DFT results

Al3Co3NbTi (No. 166) | LDA | calculated VBM–CBM gap 0.0 eV
LiFeNb2O6 (Pmm2), at 8 GPa | LDA | near-Fermi-level density of states (DOS, window half-width ≈ 0.2 eV) 0.456 states/eV per atom | degree of spin polarisation around EF -84.98 % | highest spin magnetic moment among all atomic sites 3.266 μB
Al7Ag3Co4 (No. 156) | EAM (force field) (remark: doubtful: it relaxed to a cell whose proportions differ from the given one's by over 8%) | lowest zone-center optical phonon frequency (negative if imaginary) 22.11 cm^-1
MoTiN2 (No. 164) | LDA | mean atomic volume 9 Å³/atom
AlGaInSb3 (No. 156), +0.5% biaxial strain in the (0001) plane | GGA-PBE | energy difference ΔE with respect to the unstrained lattice 0.442 meV/atom | average in-plane stress (tensile positive) 0.467 GPa
Pb2HfZrO6 (P4/mmm), at 8 GPa | GGA-PBE | dilatation ΔV/V -4.399 %
HgZnS2 (P63mc) | Stillinger-Weber (force field) | elastic stiffness c44 23.21 GPa | ν (Hill average) 0.353 | aggregate compressional wave velocity VP 4.500 km/s | polycrystalline shear wave velocity 2.144 km/s | elastic Debye temperature θD 255.0 K
Sn3GaHf5 (No. 193), -1.5% uniaxial strain along [1-100] | GGA-PBEsol | average strain perpendicular to the loading direction 0.371 %
MgSn5Se6 (No. 99) | LDA | near-Fermi-level density of states (DOS, window half-width ≈ 0.4 eV) 0.257 states/eV per atom
In4P3As (No. 121) | GGA-PBEsol | polycrystalline shear wave velocity 2.484 km/s | elastic Debye temperature θD 278.3 K
Hg2NBr (R3m), at 2 GPa | PBE+D3(BJ) (remark: without LO-TO splitting) | highest Γ-point phonon frequency 465 cm^-1
AlAu (No. 166) | PET-OMAD-S (machine-learned potential) | mean atomic volume 16 Å³/atom
Ge3Si3P4As2, 2D slab, +1% biaxial strain in its plane | HSE06@PBE | calculated VBM–CBM gap 2.3 eV
Hf2PbBaO6 (No. 38) | GGA-PBE | mean atomic volume 15 Å³/atom
SbNiO3 (No. 99) | GGA-PBE | theoretical density 6.580 g/cm³ | avg. NN distance rNN 1.979 Å | unit cell dimension a 3.719 Å | length of lattice vector c 4.168 Å | ⟨dNN⟩ (Sb site, 4-fold coordination) 2.271 Å
Rh4SnAs (R-3m) | PET-OMat-S (machine-learned potential) | shear modulus (VRH average) 40.35 GPa | Hill Young's modulus EH 111.9 GPa | elastic stiffness c11 207.6 GPa | elastic stiffness c12 141.8 GPa | elastic stiffness c13 143.1 GPa | elastic stiffness c33 210.2 GPa
GaInPAs (No. 115) | GGA-PBE (remark: without LO-TO splitting) | highest Γ-point phonon frequency 330 cm^-1
Al2In3YN6 (No. 8) | PET-OMAD-S (machine-learned potential) | enthalpy of formation -0.7 eV atom⁻¹
NbLaBa2O6 (No. 225) | LAK | calculated VBM–CBM gap 3.6 eV
Cd2AsI (No. 156) | AM05 | mean atomic volume 34 Å³/atom
hexagonal Ni2In (P63/mmc) | GGA-PBE | theoretical density 9.078 g/cm³ | avg. NN distance rNN 2.539 Å | unit cell dimension a 4.320 Å | length of lattice vector c 5.256 Å | mean first-shell distance ⟨R⟩ for the Ni site 2.750 Å; vs experiment: a = 4.189, c = 5.123 Å
Ga2In2SSe3 (No. 156), -1% biaxial strain in the (0001) plane | MACE-MPA-0+D3(BJ) (machine-learned potential) | mean atomic volume 26 Å³/atom
Na2PF (No. 187), at 5 GPa | MS2 | near-Fermi-level density of states (DOS, window half-width ≈ 0.2 eV) 0.136 states/eV per atom
GaInP2 (No. 156), +5.4% shear strain between [1-100] and [11-20] | PET-OMat-S (machine-learned potential) (remark: without LO-TO splitting) | highest Γ-point phonon frequency 338 cm^-1; vs experiment: unstrained GaInP2 (alloy, F-43m): highest zone-centre phonon 372 cm⁻¹ (infrared transmission)
Mg2PI (No. 156) | PET-OMAD-S (machine-learned potential) | lowest zone-center optical phonon frequency (negative if imaginary) 51.38 cm^-1
ZnNi (No. 166), started as C2/m | WC | mean atomic volume 12 Å³/atom; vs experiment: ZnNi (Pm-3m): volume 12.30 Å³/atom (diffraction)
NiCu4 (R-3m), +1.2% uniaxial strain along [0001] | MEAM (force field) | energy difference ΔE with respect to the unstrained lattice 1.172 meV/atom | longitudinal stress in uniaxial tension (+) or compression (−) 2.693 GPa
AlGaPSb (No. 25) | PET-OMat-S (machine-learned potential) | elastic Debye temperature θD 331.8 K
HfZr2Ta3N6 (Pmm2) | GGA-PBE | near-Fermi-level density of states (DOS, window half-width ≈ 0.4 eV) 0.369 states/eV per atom
Ag3Pd3Fe2 (No. 99), on the lattice of Fe2Co3Ag3 | LAK | calculated VBM–CBM gap 0.0 eV
rocksalt NiO, +2% biaxial strain in the (001) plane | GGA-PBE (remark: not the ground state) | total magnetic moment per atom 0.9 μ_B/atom
VMoW2S8 (No. 25), +2% uniaxial strain along [001] | GFN1-xTB (tight binding) | near-Fermi-level density of states (DOS, window half-width ≈ 0.4 eV) 0.442 states/eV per atom | energy difference ΔE with respect to the unstrained lattice 3.071 meV/atom | longitudinal stress in uniaxial tension (+) or compression (−) 2.860 GPa